First-principles data

Compound & Symmetry & Case & Method & Remark & Result & experimental value \\
\hline
CdZrNi2In & Cmmm & uniaxially strained by +1% along [001], zero transverse strain & r²SCAN & - & theoretical band gap 0.0 eV & - \\
BaSrTiSnO6 & I-4 & - & PBEsol & - & lattice constant a 5.665 Å; lattice constant c 8.055 Å; density 6.263 g/cm³; mean distance to the nearest neighbour 2.123 Å & - \\
LaLuSc2O6 & P-3m1 & biaxially strained by +1% in the (0001) plane & PBE & - & hole mass (harmonic mean over directions) 1.954 m_e; energy relative to the unstrained cell 1.978 meV/atom; mean in-plane stress, positive in tension 2.218 GPa & - \\
SnO2 & P6222 & - & AM05 & - & theoretical band gap 1.7 eV & SnO2 (P42/mnm): band gap 3.5 eV (n-type electrode) \\
scandium aluminate perovskite & - & - & PBE & - & static dielectric constant 20 & - \\
PbCaH4 & Pmn21 & - & r²SCAN & - & formation energy -0.1 eV/atom & - \\
germanium nitride (Ge3N4) & P31c & - & SevenNet-l3i5 (machine-learned potential) & without LO-TO splitting & highest zone-center phonon frequency 841 cm-1 & Ge3N4 (Fd-3m): highest zone-centre phonon 856 cm⁻¹ (powder, Raman spectroscopy) \\
TaCrN2 & P-6 & - & SevenNet-0 (machine-learned potential) & - & shear modulus (Hill average) 42.40 GPa; Young's modulus (Hill average) 117.3 GPa; elastic constant C11 215.5 GPa; elastic constant C12 183.5 GPa; elastic constant C13 91.26 GPa; elastic constant C33 353.0 GPa & - \\
beta-NiZn & Pm-3m & - & LDA (VWN) & - & density of states within about 0.2 eV of the Fermi level 0.575 states/eV per atom; mean Fermi velocity 4.894 10⁵ m/s & - \\
SbGaSe2Te & C2/m & biaxially strained by +2% in the (100) plane & r²SCAN+D3(BJ) & - & density of states within about 0.2 eV of the Fermi level 0.253 states/eV per atom; mean in-plane stress, positive in tension 1.714 GPa & - \\
ScBiSb2Se6 & - & sheet & WC & doubtful & ionization energy 5.9 eV & - \\
Cd4ZnHgTe6 & Pm & +0.75% uniaxial strain along [010] & HSE06@PBE & - & theoretical band gap 1.1 eV & - \\